Simulation summary

DFT-PBEsol predicts that CaF2-type nickel disilicide (+3.6% biaxial strain in the (111) plane, other dimensions held) has a calculated bandgap of 0.00 eV. DFT-HSE06 gives Al4Ga2NiY (space group No. 123) a calculated bandgap of 0.00 eV. vdW-DF-cx predicts that CdHgMg2Te6Zn2 (space group No. 3) (+2.4% biaxial strain in the (001) plane, other dimensions held) has a calculated bandgap of 0.31 eV. HISS predicts that Hg2LiSe4Tl (space group No. 121) has a calculated bandgap of 1.18 eV. vdW-DF-cx gives Al4Fe5Si (space group No. 123) a calculated bandgap of 0.00 eV. HSEsol predicts that Cd3Se4Sn (space group No. 121) (+2% uniaxial strain along [100]) has a calculated bandgap of 1.50 eV. WC predicts that InN2Sc (space group No. 12) has a calculated bandgap of 1.40 eV. DFT-PBEsol gives VWIrPt (space group Pmmm) a calculated bandgap of 0.00 eV. DFT-HSE06 predicts that potassium metatantalate (space group No. 221) (+2.4% shear strain between [110] and [001]) has a calculated bandgap of 3.47 eV. As measured, unstrained KTaO3 (Pm-3m) has a band gap of 3.5 eV (powder, diffuse reflectance). CAM-B3LYP predicts that AsGa3InNP2 (space group No. 25) (-3% biaxial strain in the (001) plane) has a calculated bandgap of 3.14 eV. SG4 gives cubic BaMoO3 (-2% uniaxial strain along [111]) a calculated bandgap of 0.00 eV. DFT-HSE06 predicts that CaS3Sn2 (space group No. 164) has a calculated bandgap of 0.89 eV. DFT-r2SCAN gives Ag2Ba2MgSr (space group No. 139) a calculated bandgap of 0.00 eV. DFT (LDA) predicts that Al4MoTi3 (space group No. 5) has a calculated bandgap of 0.00 eV. DFT-HSE06 predicts that AuIn2Ga (space group R3m) has a calculated bandgap of 0.00 eV. sX-LDA predicts that AsW (space group No. 129) has a calculated bandgap of 0.00 eV. DFT-HSE06 gives Al4AsGa2P5 (space group No. 156) a calculated bandgap of 2.06 eV. DD-RSH-CAM predicts that Be2Mg2Se3Te (space group No. 160) (-1% uniaxial strain along [1-100]) has a calculated bandgap of 2.56 eV. DFT (LDA) gives AlGaSb2 (space group No. 156) a calculated bandgap of 0.18 eV. r2SCAN+rVV10 predicts that TiWPtCu (space group Pmmm) has a calculated bandgap of 0.00 eV. B3LYP predicts that HfO3Zn (space group No. 62) has a calculated bandgap of 5.09 eV. DFT-PBEsol predicts that Ca2Se3Sn (space group No. 164) (on the lattice of Ca2SnS3) has a calculated bandgap of 0.78 eV. DD-r2SCANH predicts that AgAl2IS3 (space group No. 8) has a calculated bandgap of 3.69 eV. DFT-HSE06 predicts that BaPd3Au2 (space group P6/mmm) has a calculated bandgap of 0.00 eV.